According to r²SCAN+U, triclinic Ni5 O8 Zn1 [P1, no. 1] has a largest atomic moment of 1.69 μB, a magnetisation of 0.17 T, a size of the spin polarisation at Fermi level of 100 % and a lead of parallel spins over the best other order of -17 meV per magnetic atom.
At the PBE0 level, HfO2 [Pmn21] shows a formation energy of -3.61 eV per atom. In the lab, HfO2 (phase not stated) shows a formation enthalpy of -1110 kJ/mol.
At the r2SCAN meta-GGA level, hexagonal B2 Gd1 [P6/mmm, no. 191] shows a volume of 12.4 Å³ per atom.
According to r²SCANh, monoclinic Cr1 Mg1 O7 P2 [P2, no. 3] has a band gap by r2SCANh of 4.16 eV and an excess of the least direct gap over the band gap by r2SCANh of 0.00 eV.
At the r²SCAN+rVV10 with independent particles and G0W0's gap, where absorption reaches 1 per μm level, monoclinic Rb2 Se4 Te1 [C2/m, no. 12] (gap: G0W0, wavelength: 589, thickness: 500) (remark: by direct transitions alone, 0.12 eV above the indirect gap) shows a photon energy at which absorption reaches 1 per μm of 2.09 eV.
According to DFT (PBE), trigonal Br1 Co1 Te1 [P3m1, no. 156] has a volume of 27.8 Å³ per atom.
According to r2SCAN meta-GGA, α-SnSe has a volume of 29.5 Å³ per atom. When SnSe (Fm-3m) is measured, the volume is 27.27 Å³/atom (diffraction).
According to DFT (PBE), monoclinic B2 Ba1 O5 Zn1 [C2, no. 5] has a volume of 13.7 Å³ per atom.
At the r²SCAN+U level, MnTiCl5 [I41/a] shows a computed least direct gap of 1.93 eV.
According to r2SCAN meta-GGA, EuSc4S5 [R-3m] (remark: the magnetic order is undecided) has a largest atomic moment of 6.76 μB, a magnetisation of 0.00 T, a size of the spin polarisation at Fermi level of 0.0 % and a lead of parallel spins over the best other order of -2 meV per magnetic atom.
According to r2SCAN meta-GGA, hexagonal Rh1 Si3 Y5 [P63/mcm, no. 193] has a net magnetic moment of 0.00 μB per atom.
According to r2SCAN meta-GGA, Co2Pt8Ge [P4/mmm] has a volume of 15.2 Å³ per atom.
At the HSE06 hybrid DFT level, orthorhombic Mg2 O4 Tc1 [Imma, no. 74] shows a formation energy of -2.30 eV per atom.
At the r²SCAN+rVV10 level, AlSe [R3m] shows a volume of 25.0 Å³ per atom.
At the DFT (PBE) level, rhombohedral Ir3 La2 Si1 [R-3m, no. 166] shows a bulk modulus of 153 GPa.
At the DFT (PBE) level, rhombohedral As2 Cs6 K6 Te3 [R-3m, no. 166] shows a formation energy of -0.68 eV per atom.